Simulation summary

| compound | space group | system | theory | remark | highest-frequency Γ mode without LO–TO splitting [cm-1] | experiment |
|---|---|---|---|---|---|---|
| SnSiC | P3̄m1 | -1.5% uniaxial strain along [1-100] | HSE | without LO-TO splitting | 890 | - |
| yttrium vanadate (YVO₄) | I4₁/amd | - | GGA-PBEsol | without LO-TO splitting | 899 | highest zone-centre phonon = 891 cm⁻¹ (powder, FT-Raman) |
| MgAg₂TiS₄ | I4̄2m | - | r²SCAN | without LO-TO splitting | 409 | - |
| InAl₂NAs₂ | Imm2 | - | PET-OMat-S (machine-learned potential) | without LO-TO splitting | 697 | - |
| Sn₂HfGeAs₄ | Cm | - | PET-MAD-S 1.6 (machine-learned potential) | without LO-TO splitting | 272 | - |
| TaMo8 | I4/mmm | - | GGA-PBEsol | without LO-TO splitting | 275 | - |
| LiSr₂AgO₄ | P4/mmm | - | HSE | without LO-TO splitting | 602 | - |
| CsScGeBr3Cl3 | P1 | - | r²SCAN | without LO-TO splitting | 301 | - |
| ScZrS | P4/nmm | - | SevenNet-0 (machine-learned potential) | without LO-TO splitting | 271 | - |
| ZrTi2Al4 | I4/mmm | - | GGA-PBEsol | without LO-TO splitting | 405 | - |
| B₂NP | P4̄m2 | +3% biaxial strain in the (110) plane, other dimensions held | r²SCAN | without LO-TO splitting | 933 | - |
| MgHgTe₂ | Pmn2₁ | - | r²SCAN | without LO-TO splitting | 231 | - |
| hafnium zirconate (HfZrO₄) | I4̄m2 | - | r²SCAN | without LO-TO splitting | 637 | - |
| Hf3ZrSn2 | P-4m2 | -1% biaxial strain in the (001) plane | r²SCAN | without LO-TO splitting | 238 | - |
| TaMo₃ | P4/mmm | - | r²SCAN | without LO-TO splitting | 258 | - |
| WNi | Pmma | - | r²SCAN | without LO-TO splitting | 251 | - |